Simulation summary

| compound | symmetry | system | method | remark | E_f [eV/atom] | observed |
|---|---|---|---|---|---|---|
| NbPt2 | Immm | - | DFT (PBE) | - | -0.71 | - |
| BiFS2Sr | P4/nmm | ultrathin sheet, 1L nanosheet | r2SCAN+D3(BJ) | - | -2.01 | - |
| Ge2SbScSe5 | P3m1 | ultrathin sheet, 1L nanosheet | r2SCAN+rVV10 | doubtful: it includes the strain energy of another functional's geometry | -0.65 | - |
| Ca2SnO4 | Pbam | - | MACE-MPA-0 (machine-learned potential) | - | -2.64 | - |
| Sc2V | P-6m2 | - | DFT (PBE) | doubtful: it includes the strain energy of another functional's geometry | 0.24 | - |
| NbO8Ta2W | P-1 | - | DFT (PBEsol) | - | -2.49 | - |
| SSe3TiZr | Amm2 | - | DFT (PBEsol) | - | -1.14 | - |
| SnPbSi4C5Ge | Cm | - | PET-OMAD-S (machine-learned potential) | - | 0.49 | - |
| AsGaInN | R3m | - | DFT (PBE) | - | -0.06 | - |
| Pt2Se6Sn | C2/m | - | PBE+D3(BJ) | - | -0.38 | - |
| monoclinic HfO2 | P2_1/c | - | r2SCAN meta-GGA | doubtful: it includes the strain energy of another functional's geometry | -3.92 | formation enthalpy -3.955 eV/atom (298 K, Barin thermochemical tables) |
| ZnO | F-43m | - | DFT-LDA | doubtful: it includes the strain energy of another functional's geometry | -1.63 | ZnO (wurtzite, P63mc): formation enthalpy -350 kJ/mol (300 K) |
| Cd3AuP6 | P-1 | - | DFT (PBEsol) | - | 0.03 | - |
| ordered Ba0.5Sr0.5Si6 | Amm2 | - | PET-MAD-S 1.6 (machine-learned potential) | - | -0.09 | - |
| InN2Y | P4/mmm | - | DFT (PBEsol) | - | -0.83 | - |
| ThY3 | Pm-3m | - | DFT (PBEsol) | - | 0.04 | - |
| CuPt-ordered Ga0.5Al0.5As | - | - | revPBE+D3(BJ) | doubtful: it includes the strain energy of another functional's geometry | -0.32 | - |
| Rh3Ru7 | P-6m2 | - | DFT (PBEsol) | - | 0.00 | - |
| GeN4O2Si2Ti | P1 | - | SevenNet-l3i5 (machine-learned potential) | - | -1.41 | - |
| Al2BGa3N6 | P3m1 | - | PET-OMat-S (machine-learned potential) | - | -0.81 | - |
| Ti3Co3SiGe2 | P-6 | - | DFT (PBEsol) | - | -0.73 | - |
| Li2SnGeN2O2 | Pc | - | DFT (PBEsol) | - | -1.14 | - |
| Sn3Se2S4 | P-1 | - | DFT-LDA | - | -0.47 | - |
| phenacite-type Ge3N4 | - | - | DFT (PBEsol) | doubtful | -0.14 | Ge3N4 (phase not stated): formation enthalpy -61.9 kJ/mol, or -0.0917 eV/atom (298 K) |
| BiBrCdO2 | P2_1/m | - | PBE+D3(BJ) | - | -1.22 | - |
| HfNbO6Sr2 | P2_1/c | - | DFT (PBEsol) | - | -3.21 | - |
| CdMg2O4Zn | R-3m | - | PBE+D3(BJ) | doubtful: it includes the strain energy of another functional's geometry | -1.93 | - |
| CdHg2Se6Zn3 | Cm | - | MACE-MPA-0 (machine-learned potential) | - | -0.51 | - |
| Ba4HfO12Pb2Zr | I4/mmm | - | r2SCAN meta-GGA | - | -2.76 | - |
| SSeSn | Cm | ultrathin sheet, 1L nanosheet | PET-OMat-S+D3(BJ) (machine-learned potential) | - | -0.37 | - |
| Ga2In2SSe3 | P3m1 | - | DFT-LDA | doubtful: it includes the strain energy of another functional's geometry | -0.50 | - |
| Al2As2InSb | P3m1 | - | DFT-LDA | - | -0.26 | - |